| Formula | Space group | Case | Method | Remark | Calculated electronic band gap [eV] | measured |
|---|---|---|---|---|---|---|
| CsCl-type ZrPd | - | - | SCAN | - | 0.00 | - |
| MgLi | Pm-3m | on the lattice of MgAg | PBEsol | - | 0.00 | - |
| monoclinic NbSi3C2Ge2 | No. 8 | - | PBEsol | - | 0.00 | - |
| rhombohedral ordered Cd0.5Zn0.5Se | No. 160 | - | r2SCAN | - | 1.24 | Cd0.5Zn0.5Se (alloy, F-43m): band gap = 2.1 eV (experimental value quoted from Adachi's 2009 compilation) |
| rhombohedral Hf2CSi | No. 166 | under an applied pressure of 2 GPa | r2SCAN | - | 0.00 | - |
| monoclinic SnSi5Ge6 | No. 5 | -1% (010) biaxial strain | HSE06@PBE | - | 0.88 | - |
| tetragonal perovskite PbTiO3 | - | +1% (001) biaxial strain | RPBE | - | 1.77 | - |
| SrSc2PbO6 | P4/mmm | at 9 GPa | r2SCAN | - | 0.00 | - |
| cubic BaSnO3 | No. 221 | - | HSE06@PBE | - | 2.00 | band gap = 3.0 eV |
| hexagonal YFe2 | No. 194 | spin-unpolarized | PBE | - | 0.00 | - |
| HfTi2Se6 | - | 2D sheet, in-plane uniaxial ε = +2.4%, ⊥ shortest lattice translation | PBEsol | - | 0.00 | - |
| InGa2P3 | I-4m2 | - | HSE03 | - | 1.95 | - |
| tetragonal RbK2Mn2F7 | No. 139 | +1.5% (001) biaxial strain, out-of-plane dimension fixed | PBE0 | not the ground state | 4.95 | - |
| cubic ordered In0.75Al0.25N | No. 215 | - | LDA | - | 0.53 | - |
| trigonal Rb2SnF6 | No. 164 | - | HSE06 | - | 7.51 | - |
| SbB3N4 | Pmm2 | - | GFN1-xTB (tight binding) | - | 0.00 | - |
| Sr2SnRuO6 | I4/m | - | r2SCAN+rVV10 | - | 0.27 | - |
| trigonal S | No. 152 | - | HSE06@PBE | - | 2.76 | S (Fddd): band gap = 2.65 eV (direct) |
| Ni11Ge2Se4 | P4mm | +1.2% biaxial strain in the (001) plane | rev-vdW-DF2 | - | 0.00 | - |
| 4H-GeC | No. 186 | +1% (0001) biaxial strain | HSE06 | - | 3.09 | - |
| CdHgS2 | R3m | -2.4% biaxial strain in the (0001) plane | r2SCAN | - | 0.50 | - |
| monoclinic ordered Cd0.5Zn0.5O | No. 8 | - | r2SCAN | - | 0.40 | - |
| monoclinic Mg | No. 12 | - | revPBE | - | 0.00 | Mg (phase not stated): band gap = 0 eV (a metal, no gap) |
| SnWSe4 | P2/m | - | TPSS | - | 0.00 | - |